Within DFT (r2SCAN), a self-trapped electron in La4Bi2O9 (space group P1) is found to have a trapping energy of 0.72 eV, a level below conduction band of 2.12 eV and a distortion energy of 1.40 eV. Within r2SCAN+rVV10, barium tetrafluorostannate (BaSnF₄) (space group P4/nmm) is found to have a layer electron affinity of 1.43 eV, a layer thickness between outermost nuclei of 8.26 Å, a layer strain when freed of 0.0 %, a layer spacing in the crystal of 10.82 Å and a shortest contact between layers of 3.91 Å. In the lab, TiO2 (rutile, P42/mnm) shows an electron affinity of 4 eV (single crystal, vacuum-reduced n-type, derived using Au work function 4.9 eV, Au Schottky barrier height). The (010) surface of baddeleyite-type TiO2 (space group P21/c) (ending in half a plane of O over O, from the bulk band edges) was studied in hybrid DFT (HSE06), where its electron affinity equals 4.97 eV. As measured, YbAl2Ge2 (P-3m1) has a volume of 21.38 Å³/atom (293 K, diffraction). YbAl2Ge2 (space group P-3m1) was studied in DFT (r2SCAN), where its volume equals 20.8 Å³/atom. The (112̄0) surface plane of potassium tetrabromogallate (KGaBr₄) (space group R3c) (terminated by 2 Br, with Br beneath, from the bulk band edges) was studied in r2SCAN+rVV10, where its ionization energy equals 7.51 eV. Within DD-RSH-CAM, a vacant O site (Va_O) in lanthanum oxyorthosilicate (La₂SiO₅) (space group P2₁/c) (Wyckoff position 4e at (0.11, 0.13, 0.95)) is found to have a transition level above valence band (+2/+1) of 4.63 eV, a transition level below conduction band (+2/+1) of 3.08 eV, a transition level above valence band (+1/0) of 5.82 eV, a transition level below conduction band (+1/0) of 1.88 eV, a transition level above valence band (0/-1) of 6.75 eV and a transition level below conduction band (0/-1) of 0.96 eV. Within r2SCAN with HSE06 band edges, a vacant As site (Va_As) in MgAs₂ (magnesium arsenide) (space group I4₁22) (in the growth limit that most favours this defect) is found to have a formation energy with Fermi level in mid gap of 1.72 eV. Mo replacing Al (Mo_Al) in YAG (YAG) (Wyckoff position 16a (0, 0, 0)) was studied in DD-RSH-CAM, where its transition level above valence band (+3/+2) equals 2.22 eV, its transition level below conduction band (+3/+2) equals 5.93 eV, its transition level above valence band (+2/+1) equals 3.23 eV, its transition level below conduction band (+2/+1) equals 4.91 eV, its transition level above valence band (+1/0) equals 4.38 eV and its transition level below conduction band (+1/0) equals 3.76 eV. Within hybrid DFT (HSE06), interstitial Te in Te2O3F2 (space group P-1) is found to have a transition level above valence band (+6/+4) of 0.91 eV, a transition level below conduction band (+6/+4) of 3.74 eV, a transition level above valence band (+4/+2) of 1.82 eV, a transition level below conduction band (+4/+2) of 2.84 eV, a transition level above valence band (+2/0) of 2.35 eV and a transition level below conduction band (+2/0) of 2.31 eV. Within DFT (r2SCAN), the AgSc(SO₄)₂ (001) surface (space group C2/m) (terminated by half a plane of Ag, with O beneath, from the bulk band edges) is found to have an electron affinity of 2.52 eV. Within r2SCAN with HSE06 band edges, F replacing S (F_S) in CdZn₄Se₄S (space group Imm2) (in the growth limit that most favours this defect) is found to have a formation energy with Fermi level in mid gap of 0.61 eV. Within r2SCAN with HSE06 band edges, N on As's site in IrAs3 (space group Im-3) (in the growth that favours it most) (remark: further charges may be stable) is found to have a formation energy with Fermi level at valence band top (charge -1) of 4.13 eV and a formation energy with Fermi level at valence band top (charge -2) of 4.33 eV. Se replacing S (Se_S) in rubidium disulfide (Rb₂S₂) (space group P6̄2m) (4h site at (1/3, 2/3, 0.18), under growth conditions most favorable to the defect) was studied in r2SCAN+rVV10 with HSE06 band edges (remark: further charges may be stable), where its formation energy with Fermi level in mid gap equals 0.12 eV. Within r2SCAN+rVV10, the (001) surface of Sr(XeF2)3(PF6)2 (space group C2/m) (ending in F over F (out of Xe2F), F2P, F, F, 2 F, 2 Xe (out of Xe2F), 2 F, Sr and 2 F) is found to have a surface energy of 0.24 J/m2. Within DFT (r2SCAN), the (101) surface of Sr2CaMg (space group P4mm) (ending in Ca over Sr and, on the other side, ending in Mg over Sr) is found to have a mean surface energy of 0.51 J/m² and a mean tensile surface stress averaged over directions of 0.1 N/m. Within hybrid DFT (HSE06), the (100) surface plane of Bi₁₃O₂₀ (bismuth oxide) (space group I23) (terminated by 2 O, with 4 Bi beneath, from the bulk band edges) is found to have an ionization energy of 5.38 eV. Ta on the Li site (Ta_Li) in Li₇TaO₆ (lithium tantalum oxide) (space group R3) (Wyckoff position 3a (0, 0, 0)) was studied in r2SCAN with HSE06 band edges, where its transition level above valence band (+1/0) equals 4.86 eV, its transition level below conduction band (+1/0) equals 1.24 eV, its transition level above valence band (0/-1) equals 5.03 eV, its transition level below conduction band (0/-1) equals 1.07 eV, its transition level above valence band (-1/-2) equals 5.76 eV and its transition level below conduction band (-1/-2) equals 0.33 eV. Within DFT (r2SCAN), the (10-11) surface of Ca3(BO3)2 (space group R-3c) (ending in O over CaBO) is found to have an outer atoms move out from slab middle (O) of -0.95 Å. The (110) surface of Tb2Ni2In (space group Cmmm) (ending in Tb over Ni) was studied in DFT (r2SCAN), where its surface energy equals 1.47 J/m2. Vanadium on the Y site in zircon-type yttrium orthovanadate was studied in r2SCAN with HSE06 band edges, where its unpaired electrons (charge +2) equals 0.00, its unpaired electrons (charge +1) equals 1, its unpaired electrons (charge 0) equals 2 and its unpaired electrons (charge -1) equals 3. The (011) surface of SrAl2SiO3N2 (space group P212121) (ending in O over SrO, from the bulk band edges) was studied in DFT (r2SCAN), where its electron affinity equals 1.22 eV. Within DFT (r2SCAN), a neutral vacant Zn site (Va_Zn) in intermetallic Ta₆Zn₇ (space group R3̄m) (3a site (0, 0, 0), Zn-rich conditions) is found to have a unrelaxed formation energy of 2.49 eV and a change of net moment of 0.0 μB. The (100) surface plane of rhodium triphosphide (RhP₃) (space group Im3̄) (terminated by half a plane of P, with P and Rh beneath) was studied in DFT (r2SCAN), where its surface energy equals 1.47 J/m2. C replacing Ge (C_Ge) in zinc-blende GeSi (in the growth limit that most favours this defect) was studied in r2SCAN with HSE06 band edges, where its formation energy with Fermi level in mid gap equals 2.56 eV.